First-principles data

Calculations on the silver molybdate (111)/MgAl2Se4(0001) heterointerface with r²SCAN+rVV10 with HSE06 band edges yield a valence offset (film less substrate) of 0.172 eV and a conduction offset (film less substrate) of 1.71 eV.
Calculations on high tridymite (SiO2) with DFT (r2SCAN) yield a volume of 16.9 Å³/atom. In the lab, SiO2 (P63/mmc) shows a volume of 15.23 Å³/atom (diffraction).
With DFT (r2SCAN), we obtain for Ca5Si3/SiGe(100) an interface energy of 0.00135 J/m².
With r²SCAN+rVV10 with HSE06 band edges, we obtain for the silver oxide (110)/cubic lanthanum aluminate (110) heterointerface a valence offset (film less substrate) of 1.44 eV and a conduction offset (film less substrate) of -2.39 eV.
With DFT-PBEsol, we obtain for YTi2Rh2 (space group I4/mmm) an energy of formation of -0.62 eV/atom.
Calculations on the cubic cadmium selenide (110)/calcium chromate (101) interface with r²SCAN+rVV10 yield a work of separation of 0.324 J/m², a shortest distance across of 2.31 Å and an interface dipole of 1.07 eV.
Calculations on the bismuth(0001)/magnesium antimonide (0001) interface with r²SCAN+rVV10 yield a shortest distance across of 3.00 Å and an interface dipole of 0.466 eV.
Calculations on In2Rh2RuHf (space group #129) with DFT (r2SCAN) yield a net moment of 0.00 μB/atom.
With an estimate of the branch point (r²SCAN), we obtain for Mg2ZnSeS2 (space group Cmc21) a height of the branch point above the valence-band top of 2.03 eV.
With r²SCAN+rVV10 with HSE06 band edges, we obtain for Fm-3m Cu(100) on Fm-3m NaBr(100) (remark: this method failed a lab check: a barrier's change between two metals on one substrate) an electron barrier of 1.70 eV and a hole barrier of 3.63 eV.
With r²SCAN+rVV10, we obtain for the niobium digermanide (10-10)/aluminum phosphide (110) interface (remark: this method failed a lab check: work of separation) a work of separation of 1.68 J/m².
With r²SCAN+rVV10 with HSE06 band edges, we obtain for the lithium fluoride (100)/scandium oxide (110) heterointerface a valence offset (film less substrate) of -2.97 eV and a conduction offset (film less substrate) of 3.19 eV.